| Crystal | Space group | Theory | Remark | Formation energy [eV per atom] | experimental value |
|---|---|---|---|---|---|
| Al$_{3}$GaGeO$_{8}$ | Cm, No. 8 | PBEsol | - | -2.54 | - |
| W4Se3S3Te2 | P1 | r²SCAN+D3(BJ) | - | -0.59 | - |
| Mg-Hf-Cu-Zn compound MgHfCuZn | F$\bar{4}$3m, No. 216 | optPBE-vdW | - | -0.17 | - |
| Ti4MoAl | P4/mmm | rev-vdW-DF2 | doubtful: it includes the strain energy of another functional's geometry | -0.16 | - |
| tantalum nitride (Ta$_{2}$N) | P$\bar{3}$1m, No. 162 | LDA | - | -1.20 | formation enthalpy = -270.7 kJ/mol (298.15 K, combustion bomb calorimetry) |
| Al$_{2}$GeTe | I$\bar{4}$2d, No. 122 | PBEsol | - | -0.15 | - |
| Ti-Co-Ni-Pt compound Ti$_{3}$Co$_{6}$Ni$_{2}$Pt | C2/m, No. 12 | MACE-MPA-0 (machine-learned potential) | - | -0.40 | - |
| Y-Rh-Pt-Pd compound YRhPtPd | Pmmm, No. 47 | optB88-vdW | - | -0.82 | - |
| Hf-Mo-Pt compound HfMoPt$_{4}$ | Pmmm, No. 47 | HSE06 | - | -0.76 | - |
| aluminum platinum sulfide (AlPtS$_{2}$) | R$\bar{3}$m, No. 166 | PET-OMAD-S (machine-learned potential) | - | -0.53 | - |
| Ag$_{2}$TeF$_{6}$ | P$\bar{3}$1m, No. 162 | SevenNet-l3i5+D3(BJ) (machine-learned potential) | - | -1.64 | - |
| barium strontium oxide (Ba$_{2}$SrO$_{3}$) | Immm, No. 71 | PBEsol | - | -2.69 | - |